First-principles data

Crystal & Space group & System & Method & Remark & Calculated smallest direct band-gap energy E$_{g}$,dir [eV] & experimental value \\
\hline
CuLa$_{3}$GeSe$_{7}$ & P6$_{3}$ & structure relaxed with r2SCAN+rVV10 & PBE0 & - & 2.88 & band gap = 2.0 eV (hexagonal, approximate value) \\
Cr2O3 & R-3c & on the r2SCAN+U structure & PBE0 & - & 5.36 & Cr2O3 (corundum, R-3c): smallest direct gap = 3.2 eV (film, 300 K, UV-Vis-IR absorption) \\
CdSc2S4 & Fd-3m & on the r2SCAN structure & LC-ωPBE & - & 6.77 & optical gap = 2.3 eV (spinel, optical absorption) \\
tetragonal thallium indium ditelluride & I4/mcm & - & hybrid DFT (HSE06) & - & 1.21 & - \\
K2Hg3Sn2S8 & Aea2 & - & B3LYP & - & 3.02 & - \\
gamma-CsPbI3 & Pnma & - & vdW-DF-cx & - & 1.75 & - \\
scheelite-type calcium tungstate & - & - & r2SCAN0 & - & 6.95 & - \\
Pb$_{4}$B$_{2}$O$_{10}$S & P2$_{1}$/c & structure from r2SCAN relaxation & HSE06 with spin-orbit coupling & - & 4.13 & band gap = 4.03 eV (monoclinic) \\
tetragonal bismuth oxybromide & P4/nmm & structure relaxed with r2SCAN+rVV10 & B3LYP & it relaxed far from the starting structure & 3.70 & smallest direct gap = 3.0 eV (293 K, optical absorption) \\
cubic hafnium(IV) nitride & - & - & r2SCAN, corrected for spin-orbit coupling & - & 1.25 & band gap = 1.8 eV (at an unstated temperature, by x-ray absorption and emission) \\
fergusonite lanthanum niobate & - & - & DFT (PBE) & - & 4.23 & band gap = 4.35 eV (monoclinic fergusonite, powder, UV-vis diffuse reflectance) \\
zirconium silicate & I4$_{1}$/amd & structure from r2SCAN relaxation & G0W0@HSE06 & - & 8.07 & - \\
cryolite (sodium hexafluoroaluminate) & - & - & r2SCAN0 & - & 10.89 & - \\
orthorhombic germanium monosulfide & - & structure relaxed with r2SCAN+rVV10 & r2SCAN0 & - & 2.49 & smallest direct gap = 1.7 eV (single crystal, 20 K, photoreflectance) \\
silicon tetraiodide & Pa$\bar{3}$ & - & BLYP & it relaxed far from the starting structure & 2.75 & - \\
KBaB5O9 & P21/c & - & PBE0 & - & 7.48 & - \\